DFT results

MACE-MPA-0+D3(BJ) (machine-learned potential) run on Ba2 Bi2 O5 (P2₁/c, No. 14) finished: cell volume per atom = 19.2 Å3/atom
BEEF-vdW run on Ca1 Se2 Sn1 (R-3m, No. 166) (remark: without LO-TO splitting) finished: ω_max(Γ) = 187 cm⁻¹
hybrid DFT (HSE06) run on Cu7 Rh1 (Fm-3m, No. 225) finished: density of electronic states g(E) within roughly 0.2 eV on either side of the Fermi level = 0.300 states/eV per atom, arithmetic mean of the Voigt and Reuss shear moduli = 47.38 GPa, Hill-averaged Young's modulus = 128.2 GPa, C11 = 176.6 GPa, C12 = 129.2 GPa, C44 = 75.12 GPa
DFT (LDA) run on Ge2 N2 O1 (Cmc2₁, No. 36), -2% axial strain in the [010] direction finished: cell volume per atom = 13.4 Å3/atom; vs observed: unstrained Ge2 N2 O1 (Cmc21): volume 13.68 Å³/atom (diffraction)
DFT (r2SCAN) run on Ag4TeS7 (P1) finished: largest Te–ligand distance in the first coordination shell = 2.392 angstrom
SevenNet-l3i5 (machine-learned potential) run on In1 Mg1 Pt2 (I4/mmm, No. 139), (001) plane strained biaxially by -3% finished: strain energy = 17.40 meV per atom, average of the two in-plane principal stresses (tension taken as positive) = -6.140 GPa
r2SCAN+SOC run on H2 Hf1 Te1 (R3m, No. 160) finished: formation energy = -0.59 eV atom⁻¹
DFT (PBEsol) run on Al2 Ga2 In1 P5 (I-4m2, No. 119) finished: harmonic average of the effective mass of holes over crystal directions = 0.266 m_e, arithmetic mean of the Voigt and Reuss shear moduli = 44.70 GPa, Hill-averaged Young's modulus = 113.4 GPa, C11 = 150.0 GPa, C12 = 33.39 GPa
PET-OMat-S (machine-learned potential) run on PtPdTe4 (P-3m1) finished: arithmetic mean of the Voigt and Reuss shear moduli = 26.06 GPa, Hill-averaged Young's modulus = 67.29 GPa, C11 = 123.8 GPa, C12 = 44.11 GPa, C13 = 34.62 GPa, C33 = 53.95 GPa
hybrid DFT (HSE06) run on Ba2 O6 Pb1 Sn1 (C2/m, No. 12), -2% axial strain in the [100] direction (remark: without LO-TO splitting) finished: ω_max(Γ) = 728 cm⁻¹
r2SCAN+D3(BJ) run on AsSI (P3m1) finished: cell volume per atom = 26.7 Å3/atom
OFR2 run on Se2 Sn1 Te2 Ti1 (P3m1, No. 156) finished: theoretical bandgap = 0.00 eV